DFT results

Task: estimate the PET-OMAD-S (machine-learned potential) result for Te (R-3, rhombohedral) (pressurized to 0.5 GPa) (remark: without LO-TO splitting).
Answer: highest phonon wavenumber at q = 0 (without LO–TO splitting) 136 cm^-1
Experiment gives Te (P3221) at ambient pressure a highest zone-centre phonon of 141 cm⁻¹ (Raman at room temperature).